Task: estimate the hybrid DFT (HSE06) result for MgHgS2 in No. 26.
Answer: lattice constant a 4.117 Å, lattice constant b 7.060 Å, lattice constant c 6.680 Å, density 4.943 g/cm³ and mean distance to the nearest neighbour 2.479 Å

Q: What does HSE06+D3 give for α-KrF2 in I4/mmm (at 1 GPa)?
A: The lattice constant a is 4.116 Å, the lattice constant c is 6.501 Å, the density is 3.672 g/cm³, the mean distance to the nearest neighbour is 1.876 Å, the shortest distance from Kr to its first shell of neighbours is 1.876 Å and the longest distance from Kr to its first shell of neighbours is 1.876 Å.
As measured, KrF2 (I4/mmm) at ambient pressure has a = 4.179, c = 6.489 Å (single crystal, 148 K, single-crystal X-ray diffraction). As measured, KrF2 (solid) at ambient pressure has a density of 3.3 g/cm³.

Q: What does r2SCAN+rVV10 give for C in No. 166 (+0.5% uniaxial strain along [0001])?
A: The lattice constant a is 2.455 Å, the lattice constant c is 20.60 Å, the density is 2.225 g/cm³, the mean distance to the nearest neighbour is 1.418 Å, the shortest distance from C to its first shell of neighbours is 1.418 Å and the longest distance from C to its first shell of neighbours is 1.418 Å.
Experimentally, unstrained C (phase not stated) has a density of 2.25 g/cm³ (black form).

Q: What does hybrid DFT (HSE06) give for Cs3RbOBr2 in Immm?
A: The lattice constant a is 5.583 Å, the lattice constant b is 5.787 Å, the lattice constant c is 18.23 Å, the density is 3.722 g/cm³ and the mean distance to the nearest neighbour is 3.078 Å.

Task: estimate the DFT (r2SCAN) result for SnPTe3 in No. 11.
Answer: lattice constant a 7.630 Å, lattice constant b 4.023 Å, lattice constant c 10.51 Å, density 5.668 g/cm³ and mean distance to the nearest neighbour 2.761 Å
As measured, SnPTe3 (phase not stated) has a density of 6.18 g/cm³.

Q: What does DFT (r2SCAN) give for PdNiCuSn in Pmmm?
A: The lattice constant a is 3.764 Å, the lattice constant b is 3.777 Å, the lattice constant c is 3.989 Å, the density is 10.17 g/cm³ and the mean distance to the nearest neighbour is 2.666 Å.

Q: What does DFT (r2SCAN) give for MoPO5 in No. 15?
A: The lattice constant a is 7.380 Å, the lattice constant b is 7.362 Å, the lattice constant c is 7.305 Å, the density is 3.979 g/cm³, the mean distance to the nearest neighbour is 1.628 Å and the β of the conventional cell is 119.5 °.
When MoPO5 (P4/n) is measured, the density is 4.19 g/cm³ (single crystal, X-ray density, X-ray diffraction).

Task: estimate the DFT (r2SCAN) result for Mo3S4 in R-3 (at 6 GPa).
Answer: lattice constant a 9.037 Å, lattice constant c 10.71 Å, density 5.476 g/cm³, mean distance to the nearest neighbour 2.384 Å, shortest distance from S to its first shell of neighbours 2.378 Å and longest distance from S to its first shell of neighbours 2.451 Å
Experiment gives Mo3S4 (R-3) at ambient pressure a density of 5.2 g/cm³ (X-ray density from lattice parameters). Experiment gives Mo3S4 (α, R-3) at ambient pressure a = 9.2, c = 10.88 Å.

Q: What does DFT (r2SCAN) give for CaIn2SiO6 in No. 9?
A: The lattice constant a is 10.78 Å, the lattice constant b is 9.129 Å, the lattice constant c is 5.585 Å, the density is 5.003 g/cm³, the mean distance to the nearest neighbour is 1.897 Å and the β of the conventional cell is 108.0 °.

Task: estimate the DFT (r2SCAN) result for Ga2GeO5 in No. 58 (at 5 GPa).
Answer: lattice constant a 7.998 Å, lattice constant b 8.207 Å, lattice constant c 5.823 Å, density 5.076 g/cm³, mean distance to the nearest neighbour 1.799 Å and shortest distance from Ga to its first shell of neighbours 1.875 Å
Measurements on Ga2GeO5 (Pnnm) at ambient pressure find a density of 4.98 g/cm³.

Q: What does r2SCAN+D3(BJ) give for C10H6O6 in C2/c (at 1.5 GPa)?
A: The lattice constant a is 12.52 Å, the density is 1.856 g/cm³, the mean distance to the nearest neighbour is 1.172 Å and the longest distance from H to its first shell of neighbours is 1.076 Å.
In experiments on C10H6O6 (C2/c), a = 13.226, b = 6.747, c = 10.358 Å (296 K, X-ray diffraction, on the paper's own axes).

Q: What does DFT (r2SCAN) give for Ti5Ru6 in No. 71 (+2% biaxial strain in the (100) plane)?
A: The lattice constant a is 4.201 Å, the lattice constant b is 6.195 Å, the lattice constant c is 13.01 Å, the density is 8.296 g/cm³, the mean distance to the nearest neighbour is 2.602 Å and the shortest distance from Ru to its first shell of neighbours is 2.590 Å.

Q: What does HSE06+D3 give for CO2 in R-3m (at 0.5 GPa)?
A: The lattice constant a is 5.295 Å, the density is 1.682 g/cm³, the mean distance to the nearest neighbour is 1.162 Å, the shortest distance from O to its first shell of neighbours is 1.162 Å and the longest distance from O to its first shell of neighbours is 1.162 Å.
Experimentally, CO2 (cubic, Pa-3) at ambient pressure has a density of 1.56 g/cm³ (194 K).

Task: estimate the DFT (r2SCAN) result for SnHgS2 in No. 156 (at 2 GPa).
Answer: lattice constant a 4.054 Å, lattice constant c 8.031 Å, density 5.570 g/cm³, mean distance to the nearest neighbour 2.583 Å and mean distance from the Sn site to its 4 nearest neighbours 2.821 Å

Task: estimate the DFT (r2SCAN) result for In4GeS3 in No. 139 (at 1 GPa).
Answer: lattice constant a 5.596 Å, lattice constant c 11.15 Å, density 5.975 g/cm³, mean distance to the nearest neighbour 2.779 Å, shortest distance from S to its first shell of neighbours 2.787 Å and longest distance from S to its first shell of neighbours 2.814 Å

Q: What does DFT (r2SCAN) give for Nb11W in No. 71?
A: The lattice constant a is 4.643 Å, the lattice constant b is 9.302 Å, the lattice constant c is 9.898 Å, the density is 9.368 g/cm³, the mean distance to the nearest neighbour is 2.821 Å and the shortest distance from W to its first shell of neighbours is 2.805 Å.

Q: What does DFT (r2SCAN) give for PbCdS2 in P3m1?
A: The lattice constant a is 4.197 Å, the lattice constant c is 7.854 Å, the density is 5.319 g/cm³, the mean distance to the nearest neighbour is 2.617 Å, the shortest distance from S to its first shell of neighbours is 2.540 Å and the longest distance from S to its first shell of neighbours is 2.768 Å.

Q: What does DFT (PBEsol) give for VReFe4 in No. 216?
A: The lattice constant a is 6.472 Å, the density is 11.29 g/cm³, the mean distance to the nearest neighbour is 2.415 Å, the shortest distance from Re to its first shell of neighbours is 2.684 Å and the longest distance from Re to its first shell of neighbours is 2.802 Å.

Task: estimate the DFT (PBEsol) result for MgCdZn2O4 in Pm (-1% biaxial strain in the (010) plane).
Answer: lattice constant a 5.278 Å, lattice constant b 3.355 Å, lattice constant c 5.761 Å, density 5.396 g/cm³, mean distance to the nearest neighbour 1.983 Å and shortest distance from Mg to its first shell of neighbours 1.921 Å

Q: What does hybrid DFT (HSE06) give for BeCu2SiS4 in No. 121?
A: The lattice constant a is 4.998 Å, the lattice constant c is 10.76 Å, the density is 3.611 g/cm³ and the mean distance to the nearest neighbour is 2.184 Å.

Task: estimate the HSE06+D3 result for C12H8AgN5O3 in No. 5 (at 3 GPa).
Answer: lattice constant a 26.46 Å, lattice constant b 6.183 Å, lattice constant c 3.448 Å, density 2.242 g/cm³, mean distance to the nearest neighbour 1.190 Å and shortest distance from Ag to its first shell of neighbours 2.213 Å

Task: estimate the DFT (r2SCAN) result for CoCu3Sn4 in No. 164.
Answer: lattice constant a 4.033 Å, lattice constant c 10.25 Å, density 8.334 g/cm³ and mean distance to the nearest neighbour 2.585 Å

Task: estimate the DFT (PBEsol) result for Sb4MnSe8 in No. 166 (+1.6% biaxial strain in the (0001) plane).
Answer: lattice constant a 7.908 Å, lattice constant c 18.24 Å, density 5.918 g/cm³, mean distance to the nearest neighbour 2.704 Å, shortest distance from Sb to its first shell of neighbours 2.815 Å and longest distance from Sb to its first shell of neighbours 2.894 Å

Q: What does DFT (r2SCAN) give for SrAu2Ga2 in No. 129?
A: The lattice constant a is 4.514 Å, the lattice constant c is 10.49 Å, the density is 9.650 g/cm³, the mean distance to the nearest neighbour is 2.766 Å, the shortest distance from Au to its first shell of neighbours is 2.575 Å and the longest distance from Au to its first shell of neighbours is 2.630 Å.